Computed values

When a freestanding sheet of CrSe₄Ta (+1.6% uniaxial strain along a shortest lattice vector, other dimensions held) is calculated with DFT (PBEsol), the calculated bandgap energy is 0.00 eV.
We ran DFT (PBEsol) on AgGaSSe (No. 24) and found that its calculated bandgap energy is 0.55 eV. As measured, AgGaSSe (alloy, I-42d) has a band gap of 2.33 eV (nanostructure, UV-vis absorption edge extrapolation).